| formula | symmetry | case | theory | remark | result | measured |
|---|---|---|---|---|---|---|
| rutile-type TaO2 | - | (001) biaxial strain, ε = -0.5% | PET-MAD-S 1.6 (machine-learned potential) | - | volume 11.6 Å³ per atom | unstrained TaO2 (I41/a): volume = 11.31 Å³/atom (diffraction) |
| Ga2ScN3 | P3m1, no. 156 | - | PET-OMat-S (machine-learned potential) | - | compression modulus 149 GPa | - |
| InGaAl2P4 | P3m1 | - | HSE06@PBE | - | calculated minimum direct energy gap 1.980 eV | - |
| V3O4 | Fd-3m, no. 227 | (001) biaxial strain, ε = -1.2% | PBEsol | doubtful: the cells may be in different spin or electronic states, so their differences needn't come from the stated change | shortest V–X distance (X in the first shell) 1.921 Å | - |
| pyrochlore Lu2Ti2O7 | Fd-3m | -1% biaxial strain in the (001) plane | MACE-MPA-0 (machine-learned potential) | - | volume 11.3 Å³ per atom | - |
| In3LuO6 | Cm, no. 8 | - | HSE06@PBE | - | calculated minimum direct energy gap 3.134 eV | - |
| TiAl2PbO6 | I-42m, no. 121 | - | r²SCAN | - | volumetric mass density 6.666 g cm⁻³; avg. NN distance rNN 1.970 Å; length of lattice vector a 5.241 Å; unit cell dimension c 7.346 Å; Ti-site bond length averaged over the 4 nearest neighbours 1.995 Å | - |
| Fe21Nb2C6 | Fm-3m, no. 225 | - | PBE | - | formation energy per atom -0.02 eV per atom | - |
| ThCr2Si2-type Pd2BaAs2 | I4/mmm, no. 139 | - | revPBE | - | volume 22.6 Å³ per atom | - |
| AsTe | P63/mmc, no. 194 | starting prototype: NiAs | PBE | doubtful | total energy with respect to the NaCl-type structure 104.4 meV/atom | - |
| SrCo2As2 | I4/mmm | +2.25% shear strain between [001] and [110] | PBEsol | - | avg. NN distance rNN 2.476 Å; shortest Co–X distance (X in the first shell) 2.302 Å; longest Co–neighbour distance in the first coordination sphere 2.309 Å | - |
| CaSr2F6 | Immm, no. 71 | (001) biaxial strain, ε = +2.4% | PBEsol | without LO-TO splitting | highest optical phonon frequency at Γ 331 cm⁻¹ | - |
| Zr3HfO8 | Cmmm, no. 65 | under 6 GPa | optB88-vdW | doubtful | hole effective mass (harmonic mean over directions) 0.721 m0 | - |
| LaCsAsCl | R3m, no. 160 | - | PBE0@PBE | - | calculated band gap Eg 3.04 eV | - |
| TiZnLi2H8 | P-1, no. 2 | under 5 GPa | PBEsol | - | volumetric mass density 2.719 g cm⁻³; avg. NN distance rNN 1.758 Å; shortest Li–X distance (X in the first shell) 1.795 Å; longest Li–neighbour distance in the first coordination sphere 2.111 Å; (V − V0)/V0 -15.91 % | - |
| Li4BN2Cl | P4/mmm | - | PBEsol | doubtful | hole effective mass (harmonic mean over directions) 1.749 m0 | - |
| BiAgO2 | P21/m, no. 11 | - | PBE | doubtful: it includes the strain energy of another functional's geometry | total-energy difference E − E_P4mm -235.9 meV/atom | - |
| alpha-PbO2-type GeO2 | - | - | HSE06@PBE | - | calculated band gap Eg 3.11 eV | GeO2 (rutile, P42/mnm): band gap = 4.68 eV |
| GeSi2N4 | Pm, no. 6 | - | r2SCAN+rVV10 | - | calculated minimum direct energy gap 4.090 eV | - |
| HfSSe | - | sheet | r²SCAN | - | ionization potential 6.20 eV | - |
| In2BiScO6 | P-3m1, no. 164 | - | MACE-MPA-0 (machine-learned potential) | - | C44 59.86 GPa; Poisson's ratio νH in the Hill approximation 0.349; longitudinal wave velocity of the polycrystalline aggregate 5.507 km s⁻¹; speed of sound (shear waves, polycrystal) 2.652 km s⁻¹; Debye temperature derived from elastic moduli 364.3 K | - |
| Pb2SSe | - | 2D form, ε_biax = +1% in plane | PBEsol | - | calculated minimum direct energy gap 1.294 eV | - |
| Hg2PF | R3m, no. 160 | under 6 GPa | PBEsol | doubtful | mean carrier speed at the Fermi energy 5.179 10⁵ m/s | - |
| ScCN | C2/m, no. 12 | keeping the ThCN lattice | PBEsol | - | density of states within about 0.2 eV of the Fermi energy 0.856 states/eV per atom | - |
| Al5Ni4Pt | P4/mmm, no. 123 | - | PBE | - | density of states within about 0.2 eV of the Fermi energy 0.429 states/eV per atom | - |
| Ga2PAs | P-4m2, no. 115 | - | PBE | - | volume 22.6 Å³ per atom | - |
| ReMo3S5Se3 | P3m1, no. 156 | (0001) biaxial strain, ε = -1.6% | PBE+D3(BJ) | - | length of lattice vector a 3.160 Å; unit cell dimension c 24.54 Å; volumetric mass density 6.817 g cm⁻³; avg. NN distance rNN 2.424 Å; shortest S–X distance (X in the first shell) 2.391 Å; longest S–neighbour distance in the first coordination sphere 2.399 Å | - |
| AgMg2GaSe4 | Pmn21 | - | r²SCAN | - | hole effective mass (harmonic mean over directions) 0.640 m0 | - |
| rutile HfO2 | P42/mnm | - | PBE | - | formation energy per atom -3.60 eV per atom | HfO2 (phase not stated): formation enthalpy = -1140 kJ/mol, or -3.94 eV/atom (298 K) |
| Ba2ScTaO6 | P4/mmm | on the lattice of Ba2AlTaO6 | AM05 | - | calculated band gap Eg 0.91 eV | unstrained Ba2ScTaO6 (Fm-3m): band gap = 4.66 eV (powder, diffuse reflectance) |
| In4PAs2Sb | Cm, no. 8 | (001) biaxial strain, ε = -1.5% | MACE-MPA-0 (machine-learned potential) | - | elastic strain energy 2.935 meV/atom; mean in-plane stress (negative in compression) -1.040 GPa | - |
| WTaAs2 | Pmm2, no. 25 | - | PBEsol | - | longest Ta–neighbour distance in the first coordination sphere 2.586 Å | - |